intermetallic Nb3W2Mo in P3m1, trigonal; LAK; calculated band gap 0.00 eV
TaMo3CN in Cm, monoclinic, +2.25% (001) biaxial strain; DFT-r2SCAN; a-axis length 10.28 Å; b 3.012 Å; lattice parameter c 5.059 Å; volumetric mass density 10.69 g/cm^3; mean nearest-neighbour distance 2.123 Å; d_min(C–first shell) 2.128 Å
Sn2GeSiO8 in I-4; rigid-ion Morse (force field) (remark: without LO-TO splitting); top zone-centre optical mode 884 cm^-1
PtCu3Al6 in Pm, +1% uniaxial strain along [001]; DFT-PBEsol; maximum first-shell Pt–neighbour separation r_max 2.912 Å; avg. transverse strain εT -0.300 %
zinc-blende indium monophosphide; DFT-r2SCAN; a-axis length 5.907 Å; volumetric mass density 4.698 g/cm^3; mean nearest-neighbour distance 2.558 Å; closest interatomic contact involving indium 2.558 Å; vs lab value: a = 5.869 Å (sphalerite, 291.15 K), density = 4.78 g/cm³ (zincblende)
scandium iron germanide (ScFeGe) in P-62m, hexagonal, -0.5% (10-10) biaxial strain; DFT (LDA); calculated band gap 0.00 eV
RbAsTe2 in P4/mbm, tetragonal; DFT-r2SCAN; enthalpy of formation -0.31 eV per atom
PbSi3C2Ge2 in Cmm2, orthorhombic, -2% uniaxial deformation along [001]; GFN1-xTB (tight binding); DOS near EF (about ±0.2 eV) 0.269 states/eV per atom; strain energy per atom 2.566 meV/atom; σ_uniaxial (tensile > 0) -2.162 GPa
GaAl2P2N in Imm2, orthorhombic; PET-OMat-S (machine-learned potential); enthalpy of formation -0.51 eV per atom
magnesium cadmium zinc oxide (Mg2CdZn3O6) in P3m1, trigonal; MACE-MPA-0 (machine-learned potential); atomic volume 13.0 Å³ per atom
Ge2Si3 in Imm2; DFT-HSE06; calculated band gap 0.96 eV
PdAu3In in P3m1; optB88-vdW; DOS near EF (about ±0.2 eV) 0.348 states/eV per atom
PbZnSSe in P3m1, trigonal, -0.75% uniaxial deformation along [1-100]; MACE-MPA-0+D3(BJ) (machine-learned potential); atomic volume 25.1 Å³ per atom
strontium tin sulfide (SrSnS3) in Pnma, orthorhombic, +3% uniaxial deformation along [100]; DFT-PBE; mh* (harmonic average over directions) 0.841 m_0
manganese platinum nitride (Mn3PtN) in P-4m2, tetragonal; DFT-HSE06; net spin moment 0.00 μB/atom
zinc-blende CdSe in F-43m, +2% biaxial strain in the (001) plane, other dimensions held; DFT-PBEsol; lowest optical-branch frequency at the BZ center (negative for an imaginary mode) 153.9 cm^-1
Ge5C3 in P-43m, cubic; DFT-PBE; a-axis length 4.917 Å; volumetric mass density 5.575 g/cm^3; mean nearest-neighbour distance 2.107 Å; d_min(Ge–first shell) 2.081 Å; maximum first-shell Ge–neighbour separation r_max 2.291 Å
TaSb in P63/mmc; DFT-PBEsol; DOS near EF (about ±0.2 eV) 1.423 states/eV per atom
NiCdTi2O6 in R3, on the lattice of NiZnTi2O6; DFT-PBEsol; mean nearest-neighbour distance 1.899 Å; mean bond length between the Cd site and its 6 nearest neighbours 2.248 Å
ZrHfGeN in R3m, +1.5% uniaxial strain along [0001]; DFT-PBEsol (remark: doubtful); strain energy per atom 1.490 meV/atom
ordered Sn0.5Ge0.5S in Cm, monoclinic, -0.75% (001) biaxial strain; DFT (LDA); atomic volume 20.7 Å³ per atom
intermetallic Sn2Al in I4/mmm, tetragonal, -4.5% uniaxial deformation along [110]; PBE+D3; DOS near EF (about ±0.2 eV) 0.505 states/eV per atom
O3-NaRhO2 in R-3m; GW (G0W0 from PBE); calculated band gap 2.53 eV; vs lab value: band gap = 1.8 eV (298 K, UV-vis diffuse reflectance)
Sn4Si4C5Ge3 in P3m1, trigonal, +0.75% (10-10) biaxial strain; rev-vdW-DF2; DOS near EF (about ±0.4 eV) 0.151 states/eV per atom; strain energy per atom 0.991 meV/atom; average in-plane stress (tensile positive) 1.113 GPa
potassium lithium vanadium oxide (KLi4VO5) in P-1, triclinic; PBE+U; maximum site-projected spin moment 0.000 μ_B
rock-salt TaC in Fm-3m, at 2.5 GPa; DFT-PBE; a-axis length 4.463 Å; volumetric mass density 14.41 g/cm^3; mean nearest-neighbour distance 2.232 Å; d_min(C–first shell) 2.232 Å; maximum first-shell C–neighbour separation r_max 2.232 Å; relative volume change -0.759 %; vs lab value: TaC (Fm-3m) at ambient pressure: a = 4.456 Å; TaC (NaCl type, Fm-3m) at ambient pressure: density = 14.65 g/cm³ (X-ray)
Li2TaNbO6 in R3; PET-OMAD-S (machine-learned potential); atomic volume 10.5 Å³ per atom
ordered Ge0.5Sn0.5O2 in Cmmm, orthorhombic, +1.5% uniaxial deformation along [010]; rigid-ion Morse (force field); strain energy per atom 3.245 meV/atom; σ_uniaxial (tensile > 0) 6.457 GPa
C (carbon), atomically thin sheet, both in-plane lattice constants changed by +0.8%; WC (remark: without LO-TO splitting); top zone-centre optical mode 1542 cm^-1
WNb3 in R-3m; DFT-r2SCAN; calculated band gap 0.00 eV
Fe3O4 in I41md; DFT-PBEsol; atomic volume 10.3 Å³ per atom; vs lab value: Fe3O4 (Fd-3m): volume = 10.60 Å³/atom (298 K, diffraction)
α-wolfram; r²SCAN+rVV10; bulk modulus B 325 GPa; vs lab value: bulk modulus = 323.2 GPa (300 K)